* Mg2LaTaSe6 (space group R-3): TPSSh theoretical min. direct gap 1.208 eV
* NaAg3HfS4 (space group P-43m): mBJ theoretical min. direct gap 3.134 eV
* Li$_2$SiS$_3$ (space group #36), at 6 GPa: evGW0@PBEsol theoretical min. direct gap 5.118 eV
* ottemannite tin sesquisulfide (space group #62), -1.5% biaxial strain in the (001) plane: SCAN+rVV10 theoretical min. direct gap 0.992 eV
* ordered AlP$_{0.2}$As$_{0.2}$Sb$_{0.6}$ (space group #44): HSE06 theoretical min. direct gap 1.610 eV
* MgCd$_3$Hg$_2$Te$_6$ (space group #156), +3.6% uniaxial strain along [1-100], other dimensions held: HSE06 theoretical min. direct gap 0.719 eV
* cristobalite-type aluminium phosphate (space group #82), -3% biaxial strain in the (001) plane, other dimensions held: LDA theoretical min. direct gap 5.849 eV
* Sr4S3Se (space group Pm-3m): HISS+SOC theoretical min. direct gap 3.675 eV
* GeSiC2 (space group P-6m2): HSE06+D3(BJ) theoretical min. direct gap 2.341 eV
* barium orthosilicate (Ba$_2$SiO$_4$) (space group #70): DD-r2SCANH theoretical min. direct gap 7.396 eV
* beta-silicon nitride, -1% uniaxial strain along [0001]: mBJ theoretical min. direct gap 6.059 eV; vs lab value: unstrained Si3N4 (c (cubic), Fd-3m): band gap = 4.8 eV
* ordered Mg$_{0.5}$Cd$_{0.25}$Zn$_{0.25}$O (space group #115), at 6 GPa: HSE06 theoretical min. direct gap 3.020 eV
* ordered Sn$_{0.5}$Ge$_{0.5}$O$_2$ (space group #47), +4.5% uniaxial strain along [100]: HSE06 theoretical min. direct gap 2.441 eV, ΔE vs. the undeformed cell 22.29 meV per atom, uniaxial stress (tension positive) 14.38 GPa
* Y$_2$LuAlO$_6$ (space group #148), -1% biaxial strain in the (10-10) plane: r2SCAN0+SOC theoretical min. direct gap 6.952 eV
* BaCd$_3$Se$_4$ (space group #194), on the lattice of BaCa3Se4: rVV10 theoretical min. direct gap 0.256 eV
* ordered In$_{0.5}$Ga$_{0.25}$Al$_{0.25}$Te (space group #5): evGW0@r2SCAN theoretical min. direct gap 1.547 eV
* BaCF (space group #12), +2.4% biaxial strain in the (001) plane: PBEsol theoretical min. direct gap 3.362 eV
* ordered Mg$_{0.25}$Zn$_{0.75}$Se$_{0.5}$Te$_{0.5}$ (space group #156), -2.4% biaxial strain in the (0001) plane: HSE06 theoretical min. direct gap 1.592 eV, ΔE vs. the undeformed cell 9.775 meV per atom, mean in-plane stress (negative in compression) -2.495 GPa
* CdZn4S4Te (space group R3m): AM05 theoretical min. direct gap 0.359 eV
* LaTaN$_2$Te (space group #99): MS2 (remark: doubtful: the gap is so narrow that the bands may be crossed or inverted) theoretical min. direct gap 0.784 eV
* Ga$_5$AlP$_4$As$_2$ (space group #156), +2% uniaxial strain along [11-20]: r2SCAN+D3(BJ) theoretical min. direct gap 1.131 eV
* CdZn$_6$S$_7$ (space group #160), +3.6% shear strain between [11-20] and [0001]: PBEsol theoretical min. direct gap 1.551 eV
* lithium magnesium borate (LiMgBO$_3$) (space group #2), on the lattice of LiCdBO3: M06-2X theoretical min. direct gap 8.683 eV
* Ga$_2$B$_4$As$_3$Sb$_3$ (space group #156), -1% biaxial strain in the (0001) plane: PBEsol theoretical min. direct gap 0.236 eV
* Rb$_2$PdF$_3$I (space group #38): MGGAC theoretical min. direct gap 1.451 eV
* In$_4$BNP$_4$ (space group #160), on the lattice of Ga4BNP4: HSE06 (remark: doubtful) theoretical min. direct gap 0.222 eV
* Na$_3$InP$_2$ (space group #72), -2% biaxial strain in the (001) plane: TASK theoretical min. direct gap 2.385 eV; vs lab value: unstrained Na3InP2 (P21/c): band gap = 1.37 eV (powder, UV-Vis reflectance)
* SrPtO$_3$ (space group #74), +2% biaxial strain in the (100) plane: HSE06 theoretical min. direct gap 1.470 eV, ΔE vs. the undeformed cell 10.39 meV per atom, mean in-plane stress (negative in compression) 6.584 GPa
* ordered RbAl$_{0.25}$Ga$_{0.75}$Si$_{0.5}$Ge$_{0.5}$ (space group #44), +1.6% uniaxial strain along [001]: r2SCAN+SOC theoretical min. direct gap 0.263 eV
* Al3As2Sb (space group Imm2), +4.5% biaxial strain in the (010) plane: HSE06 theoretical min. direct gap 1.490 eV
* LiScSTe (space group P3m1): HISS theoretical min. direct gap 2.707 eV, hole eff. mass (directional harmonic avg.) 0.336 m_0, polycrystalline shear modulus in the Voigt-Reuss-Hill approximation 18.59 GPa, VRH Young's modulus 49.36 GPa, c$_{11}$ 96.79 GPa, c$_{12}$ 30.74 GPa
* Pb$_3$ZrTi$_2$O$_9$ (space group #99): r2SCAN theoretical min. direct gap 2.621 eV